GGA-PBEsol predicts that Vac_Te^0 (site 6 of 6) in a sheet of BiSb3Te6 (supercell of 20 atoms) has a calculated largest gap near E_F of 0.312 eV and a calculated energy gap between occupied and unoccupied states of 0.312 eV.
PBE+D3(BJ) predicts that orthorhombic antimony selenoiodide in Pnma, orthorhombic has an a of 8.626 angstrom, a cell length b of 4.110 angstrom and a unit cell dimension c of 10.39 angstrom. Measurements on it find a = 8.698, b = 4.127, c = 10.412 Å (structure determination, on the paper's own axes).
PBE+D2 predicts that a sheet of Sc2SeTe2 in R-3m (1 layer) (remark: doubtful: it includes the strain energy of another functional's geometry) has a formation enthalpy of -1.24 eV atom⁻¹.
GGA-PBE predicts that the (001) surface of Co2SbAsS2 in P21 (5.7 Å film) has an average nearest-neighbor distance of 2.255 angstrom, a z_max − z_min of the slab's atomic positions of 4.228 angstrom and a minimum distance between any two atoms of 2.164 angstrom.
r²SCAN gives a (110)-oriented Heusler SnCo2Ti surface in Fm-3m, cubic (thickness t = 4.2 Å) (remark: doubtful: it includes the strain energy of another functional's geometry) a surface energy γ of 1.91 J m⁻².
MACE-MPA-0 (machine-learned potential) predicts that Ga2GeSiO7 in Cm has an atomic volume of 11.4 Å³ per atom.
GGA-PBEsol predicts that the (0001) surface of Ni9Al2Ge in P-3m1 (18.3 Å film) (remark: doubtful) has a net magnetization of 0.00 Bohr magnetons per atom.
r²SCAN gives tetragonal thorium silicate in I41/amd, tetragonal an a of 7.151 angstrom and a unit cell dimension c of 6.328 angstrom. In the lab, it shows a = 7.132, c = 6.322 Å (thorite).
LAK predicts that magnesium oxide (remark: doubtful: it includes the strain energy of another functional's geometry) has a formation enthalpy of -3.02 eV atom⁻¹. As measured, it has a formation enthalpy of -601 kJ/mol (298 K).
GGA-PBE predicts that Cd4SeS3 in P-43m has a bulk modulus B of 53 GPa.
LDA gives a neutral Ge vacancy (next to 1 C) in Ge3Si3C2 in R3m (32-atom cell) a density of states N(E) averaged over approximately E_F ± 0.4 eV of 0.167 states/eV per atom.
LDA predicts that a sheet of orthorhombic MoWSe4 in Pmma, orthorhombic (number of layers: 2) has a m_e* of 0.62 m₀.